DFT results

monoclinic TiO$_5$Se (space group C2/c) by r²SCAN -> elastic constant (C44) 52.4 GPa, elastic constant (C55) 35.9 GPa, elastic constant (C66) 47.6 GPa, elastic constant (C15) 30.5 GPa, elastic constant (C25) 35.2 GPa, elastic constant (C35) 26.0 GPa
tetragonal Os$_2$ThSi$_2$ (space group I4/mmm) by r²SCAN -> states at the Fermi level per eV per atom of its element (Th 6d) 0.52, states at the Fermi level per eV per atom of its element (Th 5f) 0.27, states at the Fermi level per eV per atom of its element (Os 5d) 0.47, states at the Fermi level per eV per atom of its element (Si 3p) 0.17
FeCo7 (space group Immm) by r²SCAN -> volume 11 Å³/atom
LaY2Ag6 (space group P6/mmm) by r²SCAN -> calculated band gap 0.0 eV
monoclinic C$_9$H$_6$IN (space group P2$_1$/c) by r²SCAN+rVV10 -> electrons per atom (filled shells, C 2p) 2.8, band centre from the valence band top (filled shells, C 2p) -5.04 eV, electrons per atom (filled shells, H 1s) 0.7, band centre from the valence band top (filled shells, H 1s) -6.07 eV, electrons per atom (filled shells, N 2p) 3.6, band centre from the valence band top (filled shells, N 2p) -3.80 eV
tetragonal SnRa$_2$O$_4$ (space group I4/mmm) by r²SCAN shifted to the HSE06 gap -> refractive index at 589 nm (across c) 2.01, refractive index at 589 nm (along c) 2.04
hexagonal Sn$_3$PdRh$_2$Sc$_3$ (space group P$\bar{6}$2m) by r²SCAN -> unscreened plasma energy of free electrons 3.05 eV, least unscreened plasma energy over polarisations 1.83 eV, lowest plasmon 12.87 eV, sunlight absorbed by an opaque piece 47 %, daylight through a 10 nm film 23 %, width of hyperbolic range 0.41 eV
CsAuPaS3 (space group Cmcm) by r²SCAN+rVV10 -> mean Bader charge (Cs) 0.82 e, mean Bader charge (Au) -0.02 e, mean Bader charge (Pa) 2.20 e, mean Bader charge (S) -1.00 e
orthorhombic Cu$_6$Pd$_6$Y (space group Immm) by r²SCAN -> states at the Fermi level per eV per atom of its element (Y 4d) 0.31, states at the Fermi level per eV per atom of its element (Pd 4d) 0.23, states at the Fermi level per eV per atom of its element (Cu 3d) 0.11
CsMgAsS3 (space group P21/m) by HSE06 -> calculated least direct gap 2.46 eV, calculated band gap with spin-orbit coupling 1.98 eV
monoclinic potassium hydrogen pyrosulfate (space group P2$_1$/c) by HSE06 -> calculated band gap 7.6 eV
Pd2Ag3Au4 (space group C2/m) by r²SCAN (remark: metallic, and in good metals electrons carry most of the heat) -> bulk over shear modulus 4.06, longitudinal sound speed 3.60 km/s, transverse sound speed 1.55 km/s, mean sound speed 1.75 km/s, Debye temperature 204 K, minimum lattice thermal conductivity 0.57 W/(m K)
tetragonal Ir$_5$WTi$_4$ (space group P4/mmm) by r²SCAN (remark: metallic, and in good metals electrons carry most of the heat) -> bulk over shear modulus 2.59, longitudinal sound speed 5.19 km/s, transverse sound speed 2.62 km/s, mean sound speed 2.94 km/s, Debye temperature 356 K, minimum lattice thermal conductivity 0.96 W/(m K)
rhombohedral IrLa$_2$S (space group R$\bar{3}$m) by r²SCAN+rVV10 -> mean Bader basin volume (La) 21.8 Å³, mean Bader basin volume (Ir) 31.4 Å³, mean Bader basin volume (S) 29.4 Å³
rhombohedral RhNi$_2$Sr (space group R3m) by r²SCAN -> formation energy -0.1 eV/atom
Sc2Au3 (space group I4/mmm) by r²SCAN -> colour CIELAB (L*) 72, colour CIELAB (a*) 1, colour CIELAB (b*) -1, colour CIELAB (C*) 1
triclinic C$_{10}$H$_{16}$O$_4$S$_2$ (space group P$\bar{1}$) by r²SCAN+rVV10 -> calculated band gap 3.7 eV
monoclinic vanadium(IV) telluride (space group C2/m) by r²SCAN+rVV10 -> formation energy -0.5 eV/atom
monoclinic RuTe$_8$Cl$_2$ (space group C2/c) by r²SCAN+rVV10 -> formation energy -0.3 eV/atom
Ru2Zn3 (space group P4132) by r²SCAN -> electrons per atom (filled shells, Ru 4d) 7.6, band centre from the Fermi level (filled shells, Ru 4d) -3.27 eV, electrons per atom (filled shells, Zn 3d) 10, band centre from the Fermi level (filled shells, Zn 3d) -7.71 eV
monoclinic AlSbI$_6$ (space group C2/m) by r²SCAN+rVV10 shifted to the HSE06 gap -> refractive index at 589 nm (along b) 2.37, refractive index at 589 nm (at 29° from c) 2.44, refractive index at 589 nm (at 55° from a) 2.54
Zr4AgC3 (space group P63/mmc) by r²SCAN -> volume 15 Å³/atom
tetragonal Cu$_4$FeSc$_5$ (space group P4/mmm) by r²SCAN -> site moments (Fe) 2.48 μB
orthorhombic CuRa$_2$O$_3$ (space group Immm) by HSE06 -> calculated band gap 2.5 eV
KUS2 (space group R-3m) by r²SCAN+rVV10 -> site moments (U) 2.52 μB
monoclinic TiCsPo$_2$ (space group C2/c) by r²SCAN+rVV10 -> electron density of states mass 5.2 m_e, effective density of conduction states at 300 K 2.9e+20 per cm³, distance to the next conduction band of its spin 0.27 eV, hole mass 8.9 m_e, hole density of states mass 13 m_e, effective density of valence states at 300 K 1.2e+21 per cm³
tetragonal ZnZr$_4$ (space group I4/m) by r²SCAN -> calculated band gap 0.0 eV
La2CoGa (space group P21/m) by r²SCAN -> volume 25 Å³/atom
La12ScAl3 (space group P4/mmm) by r²SCAN -> interband ε2 (0.5 eV) 82, interband ε2 (0.75 eV) 60, interband ε2 (1 eV) 50, interband ε2 (1.25 eV) 46, interband ε2 (1.5 eV) 38, interband ε2 (2 eV) 26
tetragonal Rh$_2$TaTi$_3$ (space group P4/mmm) by r²SCAN -> colour CIELAB (L*) 76, colour CIELAB (a*) 2, colour CIELAB (b*) 2, colour CIELAB (C*) 3
triclinic C$_9$H$_8$MnO$_8$ (space group P$\bar{1}$) by r²SCAN+rVV10 -> elastic constant (C11) 47.0 GPa, elastic constant (C12) 25.4 GPa, elastic constant (C13) 14.7 GPa, elastic constant (C22) 61.4 GPa, elastic constant (C23) 33.9 GPa, elastic constant (C33) 98.2 GPa
tetragonal iron monogermanide (space group I4/mmm) by r²SCAN -> site moments (Fe) 2.55 μB, site moments (Ge) -0.06 μB; vs measured: FeGe (P6/mmm): ordered moment = 1.6 μB (single crystal, for Fe, 4.2 K, single-crystal neutron diffraction)